DFT results

compound & symmetry & case & theory & remark & result & expt. \\
\hline
ordered In₀.₅Ga₀.₅P₀.₅As₀.₅ & Pmm2 & - & PBEsol & - & volume 24.1 Å³/atom & - \\
HfMo3N4 & P-3m1 & -3% biaxial strain in the (0001) plane & r2SCAN & - & density of states within about 0.2 eV of the Fermi level 0.334 states/eV per atom; energy relative to the unstrained cell 38.83 meV/atom; mean in-plane stress, positive in tension -20.52 GPa & - \\
CoNiZnSn & P4mm & biaxially strained by +2.4% in the (001) plane & LDA & - & theoretical band gap 0.00 eV & - \\
ordered HgCl₀.₅I₀.₅ & I4mm & [110] axis strained by +3%, remaining dimensions unchanged & HSE06@PBE & - & theoretical band gap 2.63 eV & - \\
SrMg₃ & P6₃/mmc & biaxially strained by +2.25% in the (0001) plane & PBE & - & volume 30.9 Å³/atom & - \\
ordered In₀.₅Ga₀.₅AlO₃ & R3 & - & HSE06 & - & theoretical band gap 4.66 eV & - \\
antifluorite Li₂Se & Fm3̄m & biaxially strained by +1% in the (110) plane & PBE & - & volume 18.3 Å³/atom & unstrained Li2Se (Fm-3m): volume = 18.05 Å³/atom (diffraction) \\
L12 Fe₃Pd & Pm3̄m & - & r2SCAN & - & lowest optical phonon at the zone centre (negative if imaginary) 121.1 cm⁻¹ & - \\
SnSi₅Ge₆ & P3m1 & - & GFN1-xTB (tight binding) & - & volume 23.9 Å³/atom & - \\
ordered Ga₀.₅In₀.₂₅Al₀.₂₅Sb & P3m1 & - & PBE+D3 & doubtful & shear modulus (Hill average) 21.91 GPa; Young's modulus (Hill average) 56.87 GPa; elastic constant C11 75.24 GPa; elastic constant C12 41.03 GPa; elastic constant C13 21.77 GPa; elastic constant C33 102.0 GPa & - \\
ordered AlAs₀.₂₅P₀.₂₅Sb₀.₅ & Pm & at 1.5 GPa & PBE & - & volume 25.3 Å³/atom & - \\
CoAu₂Cu & C2/m & - & SevenNet-0 (machine-learned potential) & - & formation energy 0.21 eV/atom & - \\
ordered Ba₁.₅Sr₁.₅MnN₃ & P6̄ & +4.5% (0001) biaxial strain, out-of-plane dimension fixed & PBEsol & - & mean distance to the nearest neighbour 2.138 Å; shortest distance from Mn to its first shell of neighbours 1.701 Å; longest distance from Mn to its first shell of neighbours 1.726 Å & - \\
ordered Hf₀.₅Ti₀.₅O₂ & Pmn2₁ & - & PBE & - & lattice constant a 3.118 Å; lattice constant b 9.486 Å; lattice constant c 4.737 Å; density 6.882 g/cm³; mean distance to the nearest neighbour 2.003 Å; shortest distance from Hf to its first shell of neighbours 2.066 Å & Hf0.5Ti0.5O2 (Pbcn): density = 7.21 g/cm³ \\
ordered In₀.₅Al₀.₅Sb & I4̄2d & biaxially strained by +1% in the (001) plane & PBEsol & - & strain normal to the (001) plane -1.056 % & - \\
Pb2SbVO6 & Amm2 & +1% uniaxial strain along [010] & PBEsol & - & volume 13.0 Å³/atom & - \\
Ge5Si & Imm2 & +0.75% biaxial strain in the (001) plane & PBEsol & - & energy relative to the unstrained cell 1.036 meV/atom; mean in-plane stress, positive in tension 0.982 GPa & - \\
ordered Sc₀.₇₅In₀.₂₅N & P4/mmm & +2% uniaxial strain parallel to [100] & PET-MAD-S 1.6 (machine-learned potential) & without LO-TO splitting & highest zone-center phonon frequency 634 cm-1 & - \\
MgHgZnO₃ & P3m1 & - & revPBE & - & shear modulus (Hill average) 28.32 GPa; Young's modulus (Hill average) 78.54 GPa; elastic constant C11 156.6 GPa; elastic constant C12 90.90 GPa; elastic constant C13 83.09 GPa; elastic constant C33 217.9 GPa & - \\
Cs2SnBr6 & Fm-3m & on the lattice of Cs2SnCl6 & HSEsol & - & theoretical band gap 2.09 eV & - \\
BiGaO₃ & P6₃/mmc & - & LDA & - & hole mass (harmonic mean over directions) 1.221 m_e & - \\
CdSnS₂ & P4mm & - & LDA & - & mean Fermi velocity 4.657 10⁵ m/s & - \\
Ni4Au2Ge7 & C2/m & - & PBE & - & lattice constant a 13.59 Å; lattice constant b 3.930 Å; lattice constant c 8.428 Å; β of the conventional cell 111.2 ° & - \\
δ′-NbN & P63/mmc & +1% biaxial strain in the (0001) plane & r2SCAN & without LO-TO splitting & highest zone-center phonon frequency 654 cm-1 & - \\
zincblende AgCl & - & +3% uniaxial strain parallel to [110] & GW (G0W0 from PBE) & - & theoretical smallest direct gap 2.781 eV & unstrained AgCl (Fm-3m): smallest direct gap = 5.1 eV (roughly, at an unstated temperature, from the absorption edge) \\
TaAg₃ & Pm3̄m & -3% uniaxial strain parallel to [111] & LAK & - & density of states within about 0.2 eV of the Fermi level 1.601 states/eV per atom & - \\
CdS & P-6m2 & - & PBEsol & doubtful & density of states within about 0.4 eV of the Fermi level 0.222 states/eV per atom & - \\
CsCaClI₂ & P4/mmm & - & MACE-MPA-0 (machine-learned potential) & - & volume 43.0 Å³/atom & - \\
ordered Hf₀.₂₅Zr₀.₂₅Ti₀.₅Si & Pm & +3.6% (001) biaxial strain, out-of-plane dimension fixed & PW91 & - & density of states within about 0.2 eV of the Fermi level 0.309 states/eV per atom & - \\
Ta₂O₅ & I4/mmm & at 5 GPa & PBEsol & - & volume 18.3 Å³/atom & Ta2O5 (Pmmm) at ambient pressure: volume = 12.73 Å³/atom (diffraction) \\
Ti4Pt3NiGe4 & R3m & +1.5% biaxial strain in the (0001) plane & PBEsol & - & volume 17.0 Å³/atom & - \\
Sr₂BiTaO₆ & Pmm2 & - & PBE & - & theoretical smallest direct gap 2.165 eV & - \\